{"formula": "LiO₄Re", "sg": "#216", "xc": "HSE06", "calculated electronic band gap [eV]": 6.03}
{"formula": "VO2F", "sg": "Cc", "xc": "r2SCAN", "volume per atom [Å3/atom]": 12.1}
{"formula": "α-MoO₃", "sg": "#62", "xc": "HSE06", "calculated electronic band gap [eV]": 3.28, "measured": "band gap = 2.9 eV (crystalline)"}
{"formula": "P₂RuZr", "sg": "#71", "xc": "r2SCAN+rVV10", "net magnetization [μB per atom]": 0.00}
{"formula": "C₃IrZn₄", "sg": "#166", "xc": "r2SCAN", "volume per atom [Å3/atom]": 11.0}
{"formula": "CoHLiO₅P", "sg": "#2", "xc": "r2SCAN+U", "theoretical density [g/cm^3]": 3.72, "energy relative to competing phases [meV atom⁻¹]": 3}
{"formula": "AuRb", "sg": "#194", "xc": "r2SCAN", "volume per atom [Å3/atom]": 35.4, "measured": "AuRb (Pm-3m): volume = 34.64 Å³/atom (diffraction)"}
{"formula": "MnCuAs", "sg": "P4/nmm", "xc": "r2SCAN", "net magnetization [μB per atom]": 0.00}
{"formula": "AgNbO₄", "sg": "#7", "xc": "r2SCAN", "heat of formation [eV/atom]": -1.55}
{"formula": "Ni₂U", "sg": "#194", "xc": "r2SCAN", "theoretical density [g/cm^3]": 13.78, "energy relative to competing phases [meV atom⁻¹]": 30, "density of states at the Fermi energy [per eV per atom]": 0.96, "measured": "density = 13.46 g/cm³ (C14)"}
{"formula": "Ag₅HgTi", "sg": "#129", "xc": "r2SCAN", "theoretical density [g/cm^3]": 10.56, "energy relative to competing phases [meV atom⁻¹]": 8, "cohesive energy per atom [eV/atom]": 2.81, "density of states at the Fermi energy [per eV per atom]": 0.37}
{"formula": "H₁₀Hf₇O₁₂Ta₇", "sg": "#115", "xc": "r2SCAN+rVV10", "calculated electronic band gap [eV]": 0.00}
{"formula": "Al₈Mn₃Nb", "sg": "#47", "xc": "r2SCAN", "heat of formation [eV/atom]": -0.22}
{"formula": "Fe7Al8", "sg": "P4/mmm", "case": "double counting: fixed, bands: pbesol, kelvin: 600", "xc": "PBEsol+DMFT at 600 K with a fixed double counting, paramagnetic", "Eg (DMFT, paramagnetic) [eV]": 0.0, "ratio of the DMFT effective mass to the band mass": 2.19, "γ_DMFT per f.u. [mJ/(mol K²)]": 118.9, "largest long-lived local moment along one axis in paramagnetic DMFT [μ_B]": 0.96, "largest equal-time local moment ⟨m_z²⟩^(1/2) from dynamical mean-field theory (DMFT) [μ_B]": 1.90}
{"formula": "Ba₃P₄Y₂", "sg": "#2", "xc": "r2SCAN", "heat of formation [eV/atom]": -1.42}
{"formula": "BeSb₂Si₂", "sg": "#141", "xc": "r2SCAN+rVV10", "heat of formation [eV/atom]": 0.05}
{"formula": "Te₇Ti₃", "sg": "#147", "xc": "r2SCAN+rVV10", "heat of formation [eV/atom]": -0.67}
{"formula": "CuMoO₃", "sg": "#166", "xc": "r2SCAN+U+rVV10", "net magnetisation per magnetic atom with non-collinear spins allowed [μ_B]": 0.00}
{"formula": "CmPS₃", "sg": "#14", "xc": "r2SCAN+rVV10", "remark": "the magnetic order is undecided", "maximum local magnetic moment [μ_B]": 6.75, "saturation magnetization [T]": 0.78, "energy of the lowest non-ferromagnetic order relative to the ferromagnetic state [meV per magnetic atom]": 0.0}
{"formula": "Bi₄O₅S", "sg": "#37", "xc": "r2SCAN+rVV10", "theoretical density [g/cm^3]": 9.11, "energy relative to competing phases [meV atom⁻¹]": 20, "cohesive energy per atom [eV/atom]": 3.96}
{"formula": "Fe₅GdSc₄", "sg": "#83", "xc": "r2SCAN", "volume per atom [Å3/atom]": 17.9}
{"formula": "Ta4Si", "sg": "Cmmm", "xc": "r2SCAN", "heat of formation [eV/atom]": -0.23}
{"formula": "Na₂O₉S₂V", "sg": "#9", "xc": "r2SCAN+U+rVV10", "heat of formation [eV/atom]": -1.95}
{"formula": "O₂Ti", "sg": "#62", "xc": "DD-r2SCANH", "calculated electronic band gap [eV]": 5.86, "measured": "O2Ti (phase not stated): band gap = 3.3 eV"}